DFT results

Compound  Space group  Method  E_form [eV atom⁻¹]  expt.
wurtz-stannite MgCu2SiS4  -  rev-vdW-DF2  -0.77  -
B1 CeN  -  PET-OMATPES (a learned potential that was trained on r2SCAN), at its own relaxed structure and not DFT's  -1.72  formation enthalpy = -78.2 kcal/mol (298 K)
VTbO4  No. 141  r2SCANh  -3.32  -
NaCl-type UN  -  LAK  -1.53  formation enthalpy = -69.5 kcal/mol, or -1.51 eV/atom (298 K)
WK2O4  No. 12  vdW-DF2  -2.56  formation enthalpy = -1581 kJ/mol, or -2.341 eV/atom
antifluorite Na2Se  -  OFR2  -1.12  formation enthalpy = -332.2 kJ/mol (powder, 298.15 K, aqueous solution calorimetry)
B20 RuGe  P213  HSE  -0.46  -
FeGe2  No. 140  revTPSS  -0.20  -
C14 ScMn2  P63/mmc  rVV10  -0.18  -
C15 Laves phase Ir2Ce  -  AM05  -0.71  -
chalcopyrite AlCuSe2  No. 122  GGA-PBEsol  -0.60  -
AlNdGe  No. 109  revPBE  -0.66  -
chalcopyrite InAgTe2  -  HSEsol  -0.38  formation enthalpy = -123 kJ/mol
Heusler MnRu2Si  -  RPBE  -0.47  -
Re2O7  No. 19  MACE-MPA-0 (a learned potential that was trained on PBE), at its own relaxed structure and not DFT's  -1.41  formation enthalpy = -1240.1 kJ/mol, or -1.4281 eV/atom (298 K)
fluorite ZrO2  -  revPBE+D3  -3.33  ZrO2 (baddeleyite, P21/c): formation enthalpy = -1097.5 kJ/mol (298.15 K)
B2 AlRh  No. 221  vdW-DF2  -1.03  formation enthalpy = -212.7 kJ/mol (powder, direct synthesis calorimetry)
rock-salt ThS  -  HSE06, corrected for spin-orbit coupling  -1.99  formation enthalpy = -94.5 kcal/mol (single crystal, 298 K)
zircon-type VBiO4  -  r2SCAN+D3  -2.12  -
α-SnO  No. 129  revPBE  -1.14  formation enthalpy = -285.8 kJ/mol, or -1.481 eV/atom (298 K)
honeycomb IrLi2O3  -  GGA-PBE  -1.40  -
Pt2Tm  No. 227  GGA-PBE  -1.10  -
A-type La2O3  -  vdW-DF-cx  -3.54  formation enthalpy = -1793 kJ/mol (trigonal)
MgCu2-type Pt2Ce  -  r2SCAN+D3  -1.11  -
TaCl5  No. 12  r²SCAN  -1.59  formation enthalpy = -205.05 kcal/mol, or -1.482 eV/atom (298 K, chlorination calorimetry)
CoSn-type PbRh  -  BEEF-vdW, with its ensemble's spread  -0.04  formation enthalpy = -33 kJ/mol, or -0.171 eV/atom (high-temperature direct synthesis calorimetry)
wurtzite-derived ZnSiN2  -  HSE  -0.88  -
filled skutterudite Fe4CaSb12  -  r2SCAN0  -0.02  -
beta-Na2S2  -  rVV10  -0.92  formation enthalpy = -398 kJ/mol (powder, 298.15 K, experimental value quoted from the National Bureau of Standards tables)
phenakite-type BeLi2F4  -  r2SCANh  -3.37  formation enthalpy = -2273 kJ/mol (298 K, Kubaschewski's thermochemical tables)
wurtzite CuH  -  AM05  0.13  formation enthalpy = 5.1 kcal/mol (298 K)
spinel WAg2O4  -  r2SCAN0  -1.38  WAg2O4 (phase not stated): formation enthalpy = -221.2 kcal/mol (298 K)